Simulation summary

[PBEsol+D3] AlAs, (10-10) film, about 14 Å thick: ionization potential = 5.36 eV
[HSE06@PBE] CdZnTe2, (11-20)-oriented slab, film thickness ~9 Å, {110}-oriented with respect to the parent cubic axes, Se in place of the outermost Te: ionization potential = 5.82 eV
[r2SCAN] indium monochloride (Cmcm), (001) facet, thickness t = 20.3 Å: ionization potential = 4.99 eV
[PBEsol] SiGe (Imm2), (010) facet, slab thickness 5.9 Å, H-passivated: ionization potential = 4.72 eV
[PBEsol] NaCl-type strontia, (001) facet, thickness t = 7.8 Å: ionization potential = 3.67 eV
[PBE+D3(BJ)] MoSeTe (P-3m1), freestanding sheet, 5-layer slab (remark: doubtful): ionization potential = 4.10 eV
[revPBE] cadmium(II) telluride, (110) facet, thickness t = 7.0 Å: ionization potential = 5.20 eV; vs lab value: ionisation energy = 5.8 eV ((110) face)
[r2SCAN+D3(BJ)] Sb4Se3S3 (Pmn21), freestanding sheet, 2-layer slab: ionization potential = 5.35 eV
[PBE+D3] Hg2Zn3SeTe4 (Imm2), (010) facet, thickness t = 8.7 Å: ionization potential = 4.90 eV
[PBE] Cd3Hg2SeTe4 (I-4m2), (100) facet, thickness t = 4.6 Å: ionization potential = 5.24 eV
[r2SCAN] ferroelectric LN (R3c), (11-20) facet, thickness t = 5.1 Å: ionization potential = 6.61 eV
[PBEsol] Al2GaP2As (P3m1), (11-20) facet, thickness t = 3.9 Å: ionization potential = 5.77 eV
[HSE06] zirconium titanate (Pmn21), (100) facet, thickness t = 7.8 Å: ionization potential = 8.42 eV
[PBEsol] K4NaCl5 (Immm), (010) facet, thickness t = 6.2 Å: ionization potential = 6.22 eV
[PBE] In2PSb (R3m), (11-20) surface, 6.6 Å film: ionization potential = 4.83 eV
[LDA] cuprite (dicopper oxide), (111) facet, thickness t = 10.0 Å: ionization potential = 5.27 eV; vs lab value: ionisation energy = 5.62 eV (cuprite, simple cubic, (111) face, 300 K, photoemission with 6 eV laser light)
[PBEsol] Sn2Ge3Se2Te3 (Cm), (010) facet, thickness t = 4.2 Å: ionization potential = 4.43 eV
[r2SCAN] In3Ga2P2As3 (R3m), (11-20) facet, thickness t = 4.1 Å: ionization potential = 5.54 eV
[r2SCAN] CsCl-type caesium iodide, (110) facet, thickness t = 6.4 Å: ionization potential = 5.24 eV; vs lab value: CsI (Pm-3m): ionisation energy = 6.4 eV (photoemission threshold)
[PBE] lautite (CuAsS) (Pnma), (100) facet, thickness t = 17.1 Å: ionization potential = 4.35 eV
[r2SCAN] Cd2ZnSeTe2 (Imm2), (010) facet, thickness t = 4.4 Å: ionization potential = 5.46 eV
[PBEsol] 4H-germanium, (0001) facet, slab thickness 20.0 Å, H-passivated: ionization potential = 4.16 eV
[LDA] In2SeS (P63mc), freestanding sheet, 1-layer (remark: doubtful): ionization potential = 6.61 eV
[PBEsol] orthorhombic magnesium germanium nitride, (100) facet, thickness t = 13.7 Å: ionization potential = 4.90 eV
[PBEsol] β-tin(IV) nitride (P63/m), (0001) facet, thickness t = 8.6 Å: ionization potential = 5.79 eV; vs lab value: Sn3N4 (Fd-3m): ionisation energy = 5.9 eV (film)
[r2SCAN+rVV10] AgInS2 (Pna21), (100) surface, 10.5 Å film: ionization potential = 5.93 eV
[AM05] Ga3B2As4Sb (R3m), (11-20) facet, thickness t = 7.7 Å: ionization potential = 4.83 eV
[HSE06@PBE] Ga2TeSe (P63mc), sheet, 2 layers (remark: doubtful): ionization potential = 5.85 eV
[PBE] In2Al2S5O (C2), (100) surface, 18.1 Å film: ionization potential = 5.78 eV
[r2SCAN] SiC3 (R3m), (11-20) facet, thickness t = 4.2 Å: ionization potential = 4.79 eV
[HSEsol] ScSbSTe2 (Cm), freestanding sheet, 2-layer slab (remark: doubtful: the step to a band edge, which was taken from another method's bands, may not hold here): ionization potential = 4.91 eV
[rSCAN] WMoTe4 (Pmma), sheet, 1 layer: ionization potential = 4.96 eV